Calculated properties

With GW (G₀W₀@PBE), we obtain for Ca2AlTaO6 (P4/mmm, #123) a theoretical lowest direct bandgap of 4.034 eV.

Calculations on Ta2WGe6 (C222, #21) (-3% axial strain in the [100] direction) with DFT-PBE yield a density of states N(E) averaged over approximately EF ± 0.2 eV of 0.314 states/eV per atom, a strain-induced change in total energy of 12.43 meV/atom and a σ_uniaxial (tensile > 0) of -8.268 GPa.

Calculations on TaGe (F-43m) (at 4 GPa) with DFT-PBE yield a density of states N(E) averaged over approximately EF ± 0.2 eV of 0.767 states/eV per atom and a Fermi-surface average of vF of 4.037 10⁵ m/s.

With optB88-vdW, we obtain for Ca2AsH (P-6m2, #187) (at 6 GPa) an atomic volume of 25 A^3/atom.

With GFN1-xTB (tight binding), we obtain for B6N5Sb (R32, #155) (remark: doubtful: it relaxed to a cell whose proportions differ from the given one's by over 8%) a B0 of 136 GPa.

With DFT-PBE, we obtain for 2H-silver gallate a theoretical lowest direct bandgap of 1.659 eV. In the lab, AgGaO2 (Pna21) shows a band gap of 2.19 eV (powder).

With DFT-PBEsol, we obtain for Sr3P4 (Fdd2, #43) (+1.5% axial strain in the [001] direction) a theoretical VBM–CBM gap of 0.8 eV.

With SevenNet-l3i5 (machine-learned potential), we obtain for Mg6S3Se2Te (P4/mmm, #123) an atomic volume of 20 A^3/atom.

Calculations on MgO (Fm-3m) with rigid-ion Morse (force field) yield an atomic volume of 10 A^3/atom. As measured, it has a volume of 9.34 Å³/atom (296 K, diffraction).

With DFT-PBE, we obtain for CrMoO6 (Amm2, #38) (remark: doubtful: it includes the strain energy of another functional's geometry) an E_form of -1.6 eV/atom.

With SevenNet-0 (machine-learned potential), we obtain for Ca3ZnS4 (Pm-3m) a G_Hill of 31.84 GPa, an isotropic Young's modulus in the Voigt–Reuss–Hill (VRH) scheme of 81.98 GPa, a stiffness matrix element C11 of 115.9 GPa, a stiffness matrix element C12 of 38.46 GPa, a stiffness matrix element C44 of 27.92 GPa and a νH of 0.287.

With PBE+U, we obtain for Gd3MnPb3Bi2 (P6_3/mcm, #193) a largest atomic spin magnetic moment of 6.940 μ_B.

Calculations on ordered PbS0.5Se0.5 (R-3m, #166) (at 0.5 GPa) with DFT-PBEsol yield an atomic volume of 27 A^3/atom.

Calculations on rhombohedral Al4C3 (R-3m) (+3% biaxial strain in the (0001) plane) with DFT-PBE yield an atomic volume of 12 A^3/atom. As measured, unstrained Al4C3 (R-3m) has a volume of 11.42 Å³/atom (diffraction).

Calculations on Ti7CN6 (R-3m) with DFT-r2SCAN yield a lattice parameter along the a axis of 3.002 Å, a lattice parameter c of 51.48 Å, a crystal density of 5.344 g/cc, a mean nearest-neighbor separation of 2.117 Å, a shortest C nearest-neighbour distance of 2.122 Å and a longest C–neighbour distance in the first coordination sphere of 2.122 Å.

With DFT-PBE, we obtain for a nanosheet of ordered W0.5Mo0.5S0.5Te1.5 (remark: doubtful) a VBM depth below vacuum of 4.7 eV.